First-principles data

Task: estimate the DFT (r2SCAN) result for Zn<sub>3</sub>SSe<sub>2</sub> (Cmc2<sub>1</sub>, #36).
Answer: volume per atom 21.6 A^3/atom

Task: estimate the SevenNet-0 (machine-learned potential) result for wurtzite InN (P6<sub>3</sub>mc, #186).
Answer: min. optical phonon freq. at Γ (imag. as negative) 77.98 1/cm

Q: What does DFT (r2SCAN) give for TiWSi<sub>4</sub> (Amm2, #38)?
A: The maximum distance from W to its first-shell neighbors is 2.680 Å.

Measurements on Ta2O5 (phase not stated) find a band gap of 4.2 eV (300 K).
Task: estimate the GLLB-SC result for Ta<sub>2</sub>O<sub>5</sub> (Cm, #8).
Answer: calculated bandgap 5.44 eV

Task: estimate the DFT (r2SCAN) result for HfTaGe2 (P4/mmm).
Answer: E<sub>f</sub> -0.30 eV/atom

Task: estimate the DFT (PBE) result for WTi2ReS8 (P-6m2, #187) (+0.8% biaxial strain in the (0001) plane) (remark: doubtful: the average over energy may be far from the value at the Fermi level itself, and can even change the other way).
Answer: density of states within about 0.4 eV of the Fermi energy 0.364 states/eV per atom and spin polarization near the Fermi level 8.80 %

Task: estimate the DFT (r2SCAN) result for BiNbTe4 (Imma, #74) (+1% biaxial strain in the (010) plane).
Answer: lattice parameter a 7.745 Å, b-axis length 8.793 Å, unit-cell parameter c 12.31 Å, volumetric mass density 6.433 g/cm3, average nearest-neighbor distance 2.865 Å and minimum first-shell coordination distance d<sub>min</sub> of Te 2.810 Å

Q: What does DFT (LDA) give for TiZn (Pm-3m, #221) (on the lattice of MnZn)?
A: The bulk modulus B<sub>0</sub> is 275 GPa.

Task: estimate the SevenNet-0 (machine-learned potential) result for MgHg<sub>3</sub>Zn<sub>4</sub>S<sub>8</sub> (Pm, #6) (+0.75% uniaxial strain along [100]).
Answer: volume per atom 23.1 A^3/atom

Task: estimate the PBE+D3(BJ) result for Mg3ZnO4 (R-3m) (+1% uniaxial strain along [0001], other dimensions held).
Answer: elastic strain energy 0.858 meV per atom and uniaxial stress (+ tensile, − compressive) 3.309 GPa

Task: estimate the DFT (PBE) result for LaYLu<sub>2</sub>O<sub>6</sub> (Pm, #6) (-2% uniaxial strain along [100]) (remark: doubtful).
Answer: hole effective mass (harmonic mean over directions) 1.165 m0

Q: What does DFT (PBEsol) give for Ti<sub>2</sub>V<sub>2</sub>Si<sub>3</sub>Ge (Pmm2, #25) (-1.5% uniaxial strain along [001])?
A: The density of states within about 0.2 eV of the Fermi energy is 0.637 states/eV per atom, the elastic strain energy is 1.643 meV per atom and the uniaxial stress (+ tensile, − compressive) is -2.497 GPa.

Task: estimate the PET-MAD-S 1.6 (machine-learned potential) result for Cs3TiF7 (P4/mbm).
Answer: E<sub>f</sub> -3.46 eV/atom

Q: What does SevenNet-0 (machine-learned potential) give for BaSrRu<sub>2</sub>O<sub>6</sub> (Imm2, #44)?
A: The E<sub>f</sub> is -1.77 eV/atom.

Task: estimate the SevenNet-0 (machine-learned potential) result for CoNiCuAl<sub>3</sub> (Cmcm, #63) (remark: doubtful: it relaxed to a cell whose proportions differ from the given one's by over 8%).
Answer: volume per atom 12.4 A^3/atom

Task: estimate the DFT (PBEsol) result for a 2D sheet of ordered WSe<sub>0.5</sub>Te<sub>1.5</sub> (+1.5% biaxial strain in its plane) (remark: doubtful).
Answer: ionization potential 4.58 eV

Q: What does DFT (PBEsol) give for CdHgSe2 (P3m1) (-1% biaxial strain in the (0001) plane)?
A: The volume per atom is 28.6 A^3/atom.

Q: What does DFT (PBE) give for Cd4SSeTe2 (P3m1) (P3m1 order with 20% unlike pairs)?
A: The volume per atom is 32.0 A^3/atom.

Task: estimate the DFT (PBEsol) result for Ge<sub>6</sub>Si<sub>5</sub>C (P3m1, #156) (-1.6% biaxial strain in the (11-20) plane).
Answer: volume per atom 19.3 A^3/atom

In experiments on unstrained GeSe (orthorhombic, Pnma), the band gap is 1.16 eV.
Q: What does rev-vdW-DF2 give for orthorhombic GeSe (-2.4% biaxial strain in the (100) plane)?
A: The calculated bandgap is 0.15 eV.

Measurements on unstrained BN (wurtzite, P63mc) find a = 2.55 Å (300 K) and a density of 3.48 g/cm³ (300 K).
Task: estimate the DFT (PBEsol) result for w-BN (+3% uniaxial strain along [11-20]).
Answer: lattice parameter a 2.552 Å, unit-cell parameter c 4.197 Å, volumetric mass density 3.425 g/cm3, average nearest-neighbor distance 1.558 Å, minimum first-shell coordination distance d<sub>min</sub> of B 1.558 Å and maximum distance from B to its first-shell neighbors 1.586 Å

Task: estimate the SevenNet-l3i5 (machine-learned potential) result for GeSi<sub>2</sub>N<sub>4</sub> (Cc, #9).
Answer: volume per atom 10.3 A^3/atom

Q: What does SevenNet-0 (machine-learned potential) give for MgLa<sub>2</sub>O<sub>4</sub> (I4/mmm, #139) (+1.6% uniaxial strain along [110])?
A: The volume per atom is 13.9 A^3/atom.

When CaCd2As2 (P-3m1) is measured, the volume is 23.99 Å³/atom (diffraction).
Task: estimate the MACE-MPA-0 (machine-learned potential) result for CaCd2As2 (P-3m1).
Answer: volume per atom 24.9 A^3/atom

When unstrained InP (F-43m) is measured, the hole mass is 0.56 m_e (300 K).
Task: estimate the DFT (PBEsol) result for zinc-blende InP (F-43m) (+2% uniaxial strain along [111], other dimensions held).
Answer: hole effective mass (harmonic mean over directions) 0.091 m0, elastic strain energy 3.812 meV per atom and uniaxial stress (+ tensile, − compressive) 2.409 GPa

Q: What does PET-MAD-S 1.6 (machine-learned potential) give for Ta<sub>2</sub>Nb<sub>2</sub>WC<sub>5</sub> (R-3m, #166) (+2% biaxial strain in the (0001) plane)?
A: The volume per atom is 11.3 A^3/atom.

As measured, unstrained AlOCl (Pmmn) has a volume of 16.71 Å³/atom (diffraction).
Q: What does r2SCAN+rVV10 give for AlOCl (Pmmn, #59) (+1% uniaxial strain along [100])?
A: The volume per atom is 14.7 A^3/atom.

Task: estimate the PBE+D3(BJ) result for WSnS<sub>3</sub>Se (P3m1, #156).
Answer: min. optical phonon freq. at Γ (imag. as negative) 30.82 1/cm

Q: What does DFT (PBE) give for CaMgOS (R3m, #160) (at 7.5 GPa)?
A: The volume per atom is 15.0 A^3/atom.

Q: What does PBE+D3(BJ) give for 2H-MoSSe (P6<sub>3</sub>mc, #186)?
A: The volume per atom is 18.4 A^3/atom.

Q: What does SevenNet-l3i5 (machine-learned potential) give for LaNi3Pb2 (P6/mmm) (at 3 GPa)?
A: The volume per atom is 19.1 A^3/atom.

Q: What does DFT (PBEsol) give for CrTiNbN<sub>3</sub> (P3m1, #156) (+2% biaxial strain in the (11-20) plane)?
A: The magnetic moment per atom is 0.39 μ_B/atom.